Computed values

- CuBOSe (Cc), under 3 GPa: PET-MAD-S 1.6 (machine-learned potential) mean atomic volume 12.6 Å³/atom
- Li3AsSe4 (P-43m): SCAN+rVV10 mean atomic volume 23.3 Å³/atom
- Mo3AsP2 (R32): GGA-PBEsol mean atomic volume 14.7 Å³/atom
- Nb8Ag (I4/mmm), (001) biaxial strain, ε = -0.5%: GGA-PBEsol mean atomic volume 17.4 Å³/atom
- TiV2Co6Sn3 (Immm), under 16 GPa: r2SCAN meta-GGA mean atomic volume 12.6 Å³/atom
- Ge2Sn (I-4m2): r2SCAN meta-GGA mean atomic volume 26.8 Å³/atom
- HfTaC2 (R-3m): rev-vdW-DF2 mean atomic volume 11.6 Å³/atom
- Ta3IrGa5 (P-62m): GGA-PBEsol mean atomic volume 15.6 Å³/atom
- V3Cu2 (I4/mmm), under 9 GPa: r2SCAN meta-GGA mean atomic volume 12.0 Å³/atom
- BaSc2O2 (I4/mmm): HISS mean atomic volume 24.4 Å³/atom
- Be2Ti (P6/mmm): MS-B86bl mean atomic volume 11.5 Å³/atom
- NiAu2CuSn2 (Immm), under 8 GPa: GGA-PBEsol mean atomic volume 16.3 Å³/atom
- InGaN2 (R-3m), at 1.5 GPa: r2SCAN meta-GGA mean atomic volume 11.0 Å³/atom
- fcc Ir (Fm-3m), -2.25% uniaxial strain along [111]: r2SCAN+D3(BJ) mean atomic volume 13.9 Å³/atom [observed: unstrained Ir (Fm-3m): volume 14.15 Å³/atom (diffraction)]
- GaB2Sb3 (P3m1): r2SCAN meta-GGA mean atomic volume 21.4 Å³/atom
- stannite-type copper zinc germanium selenide: r2SCAN+rVV10 mean atomic volume 21.5 Å³/atom [observed: volume 21.73 Å³/atom (diffraction)]
- In3Ga3P5Bi (Cm): HSEsol mean atomic volume 24.0 Å³/atom
- Ba6SSe3Te2 (C2/m): r2SCAN meta-GGA mean atomic volume 38.5 Å³/atom
- Ga4AlP4As (Imm2): r2SCAN meta-GGA mean atomic volume 20.8 Å³/atom
- La2Zn3 (P-3m1): r2SCAN meta-GGA mean atomic volume 23.4 Å³/atom
- Y6C2NO3 (C2/m): HSE06 hybrid DFT mean atomic volume 14.8 Å³/atom
- rock-salt lead(II) sulfide: r2SCAN meta-GGA mean atomic volume 26.7 Å³/atom [observed: volume 26.15 Å³/atom (diffraction)]
- AgAlS2 (R-3m): PET-MAD-S 1.6 (machine-learned potential) mean atomic volume 19.7 Å³/atom [observed: AgAlS2 (P3m1): volume 18.14 Å³/atom (diffraction)]
- Mn2AuC (C2/m): HSE12 mean atomic volume 13.2 Å³/atom
- RhGaBr6 (C2): HSE06+D3 mean atomic volume 27.9 Å³/atom
- VGeO4 (I-4), -1% axial strain in the [001] direction: r2SCAN meta-GGA mean atomic volume 17.8 Å³/atom
- Zr2CO (R-3m): r2SCAN meta-GGA mean atomic volume 12.7 Å³/atom
- CaMg2Sb2 (P-3m1), +0.5% uniaxial strain along [11-20]: SG4 mean atomic volume 27.8 Å³/atom [observed: unstrained CaMg2Sb2 (P-3m1): volume 28.51 Å³/atom (diffraction)]
- Co2Ag3 (R-3m): r2SCAN meta-GGA mean atomic volume 15.0 Å³/atom
- low cristobalite (silica): BKS (force field) mean atomic volume 13.2 Å³/atom [observed: volume 14.11 Å³/atom (10 K, diffraction)]
- TiSi2C3 (Pmm2): HSE06 hybrid DFT mean atomic volume 11.2 Å³/atom
- TiPtS2Se2 (P-3m1), at 4.5 GPa: rVV10 mean atomic volume 19.2 Å³/atom